Calculated properties

DFT-PBEsol run on AlGaN2, slab model of the (110) surface, approx. thickness: 10 Å, orientation: {100} (parent cubic basis), substitution: In for outermost Al finished: E_vac − E_F = 3.25 eV
DFT-PBE run on hcp palladium (P63/mmc), (10-10) slab, 9.6 Å thick layer finished: E_vac − E_F = 5.18 eV; vs observed: Pd (fcc, Fm-3m): work function 5.12 eV
DFT (r2SCAN) run on Ni2Cu5 (C2/m), (100) surface, 4.1 Å film finished: E_vac − E_F = 4.54 eV
DFT-PBEsol run on Ti2LiNaO4 (C2/m), (010) slab, 4.4 Å thick layer finished: E_vac − E_F = 2.52 eV
DFT-PBEsol run on TaSi2 (tantalum disilicide) (I4/mmm), (001) slab, 16.3 Å thick layer finished: E_vac − E_F = 4.20 eV; vs observed: TaSi2 (P6422): work function 4.75 eV
PW91 run on VTl2CS (P-6m2), (11-20) slab, 6.8 Å thick layer (remark: doubtful) finished: E_vac − E_F = 3.20 eV
DFT-PBE run on Al2CuIr, slab model of the (110) surface, roughly 8 angstroms thick finished: E_vac − E_F = 4.76 eV
DFT (LDA) run on NbO (niobium monoxide) (Pm-3m), (110) slab, 4.0 Å thick layer finished: E_vac − E_F = 2.92 eV
DFT (r2SCAN) run on TiNbCu2 (P4mm), (110) surface, 6.6 Å film finished: E_vac − E_F = 4.39 eV
DFT-PBEsol run on In2Hg (I4/mmm), (100) slab, 3.4 Å thick layer finished: E_vac − E_F = 4.16 eV
DFT-PBE run on C38-type manganese aluminum germanide, (100) slab, 9.6 Å thick layer finished: E_vac − E_F = 4.55 eV
rVV10 run on ReWS3Te (P21/m), atomically thin sheet, 3-layer slab (remark: doubtful) finished: E_vac − E_F = 4.84 eV
PBE+D3(BJ) run on TiS2 (titanium disulfide) (P-3m1), atomically thin sheet, 2-layer slab finished: E_vac − E_F = 5.80 eV
DFT (r2SCAN) run on TaGaTe4 (P2/m), atomically thin sheet, 1-layer-thick film finished: E_vac − E_F = 4.87 eV
DFT-PBE run on CrFeB8 (P2/m), (110) surface, 5.0 Å film (remark: doubtful) finished: E_vac − E_F = 5.06 eV
DFT (r2SCAN) run on AgZr2 (I4/mmm), (001) slab, 17.9 Å thick layer finished: E_vac − E_F = 3.73 eV